* (11-20) A-type yttrium sesquioxide surface, 7.3 Å film: RPBE ionization energy 4.05 eV
* Li3PS4 in I-42m: DFT-HSE06 calculated energy band gap 3.97 eV
* (010) WMoSi4 surface in Cmmm, No. 65, 11.7 Å film: PET-OMat-S (machine-learned potential) surface formation energy 2.19 J/m^2
* (11-20) GaAl2Sb3 surface in P3m1, No. 156, 6.6 Å film: DFT-PBE nearest-neighbor distance averaged over all atoms 2.689 Å, distance between the top and bottom atomic planes of the slab 4.933 Å, shortest interatomic distance d_min 2.676 Å
* scandium orthotantalate (ScTaO4) in Cmmm, No. 65, neutral V_{Sc}, 24-atom cell, from the pure elements: SevenNet-l3i5 (machine-learned potential) E_form 13.54 eV
* ScNbCo2Sb2 in R3m, (11-20) surface, 6.3 Å film: MACE-MPA-0 (machine-learned potential) surface formation energy 1.49 J/m^2
* Al2NP in R3m, No. 160: PET-OMat-S (machine-learned potential) atomic volume 15.2 A^3/atom
* zincblende cadmium monoxide: SevenNet-l3i5 (machine-learned potential) atomic volume 17.1 A^3/atom [experiment: CdO (Fm-3m): volume = 12.94 Å³/atom (diffraction)]
* Sn2GeSe6 in C2/m, No. 12, freestanding sheet, 3 layers: PBE+D3 calculated energy band gap 0.28 eV
* Mo4Se5Te3 in P3m1, No. 156: PBE+D3(BJ) lattice parameter a 3.358 Å, cell length c 26.14 Å
* PtNiGeSi in Pmc21, No. 26: MACE-MPA-0 (machine-learned potential) bulk modulus K 144 GPa
* KLaZrSnO6 in I4/mmm, No. 139: DFT-PBE calculated energy band gap 3.67 eV
* MnCoPdNi in Pmm2: revPBE density of states within about 0.2 eV of the Fermi energy 0.700 states/eV per atom, average electron speed at the Fermi level 3.132 10⁵ m/s, electron spin polarization in an energy window around E_F -51.76 %, highest spin moment of any atom 3.504 μB
* Si2C3, (001) film, about 8 Å thick, with Sn for the outermost Si: DFT-PBEsol density of states within about 0.2 eV of the Fermi energy 0.206 states/eV per atom
* indium(II) telluride (InTe) in Fm-3m, No. 225, (001) surface plane, 18.9 Å film: PW91 work function 4.39 eV
* (11-20) CuPt-ordered GaAlAs2 surface, 4.0 Å film: DFT-PBE electron affinity (EA) 3.75 eV
* Pt6LiPd3 in Pm, No. 6: LAK (remark: doubtful: it includes the strain energy of another functional's geometry) enthalpy of mixing ΔH_mix from the R-3m end members Pt3Pd2 and Pt3Li2 -18.97 meV per atom
* trigonal tellurium, Sb_{Te}, 11.1% Sb: PBE+D3(BJ) lattice parameter a 4.247 Å, cell length c 5.848 Å, relative change in volume per atom -2.925 %
* HfZrGe2S2 in P4mm, No. 99: DFT-PBE (remark: doubtful) density of states within about 0.4 eV of the Fermi energy 0.199 states/eV per atom
* dicesium tin hexaiodide double perovskite, neutral Cs_{i}, 36-atom cell: DFT (LDA) calculated widest band gap in the vicinity of the Fermi level 2.252 eV, calculated E_LUMO − E_HOMO 0.000 eV
* skippenite (Bi2Se2Te) in R-3m, sheet, 3 layers: PBE+D3(BJ) hole effective mass (harmonic mean over directions) 0.541 m0
* CoPtPdNi in P4mm, (110) surface, 3.8 Å film: DFT-PBEsol density of states within about 0.2 eV of the Fermi energy 1.564 states/eV per atom, electron spin polarization in an energy window around E_F -73.56 %, highest spin moment of any atom 2.027 μB
* oxovanadium(V) phosphate (VPO5) in C2/m, No. 12: DFT-PBEsol lattice parameter a 8.893 Å, b-axis lattice constant 6.203 Å, cell length c 6.202 Å, density ρ 3.249 g cm⁻³, nearest-neighbor distance averaged over all atoms 1.551 Å, β angle of the conventional unit cell 104.7 °
* zinc silicon diarsenide (ZnSiAs2) in I212121, No. 24, under -1% of biaxial strain in the (100) plane (on the ordered crystal's own axes): DFT-PBEsol lattice parameter a 5.534 Å, b-axis lattice constant 5.643 Å, cell length c 10.81 Å
* Pb, (0001) film, about 12 Å thick: DFT-PBEsol (remark: doubtful) density of states within about 0.2 eV of the Fermi energy 0.604 states/eV per atom
* Al3P2As in C222, No. 21, neutral As_{Al} (next to 2 As and 2 P), 24-atom cell: PBE+D3 total spin magnetic moment of the cell 0.000 μB, highest spin moment of any atom 0.000 μB
* Sn2GeSi in P3m1, No. 156, neutral Si_{Sn} (next to 3 Ge and 1 Si), 32-atom cell, from the pure elements: DFT-r2SCAN E_form 0.14 eV
* L12 lanthanum tristannide, neutral La_{i}, 32-atom cell: DFT-PBE density of states within about 0.4 eV of the Fermi energy 0.472 states/eV per atom
* Ga2PN in P-4m2, No. 115: DFT-PBE atomic volume 16.0 A^3/atom
* calcite (calcium carbonate), neutral V_{O}, 30-atom cell, from the pure elements: DFT-r2SCAN E_form 4.97 eV
* Ca8SCl15 in Cm, No. 8, far pair: PBE+D3(BJ) (remark: doubtful: the reference from which the result counts may be unsound) binding energy E_b of the defect pair (negative for attraction) -0.456 eV
* GeSi3 in Amm2, under +0.75% of biaxial strain in the (11-20) plane: HSE06@PBE calculated widest band gap in the vicinity of the Fermi level 0.852 eV, calculated E_LUMO − E_HOMO 0.852 eV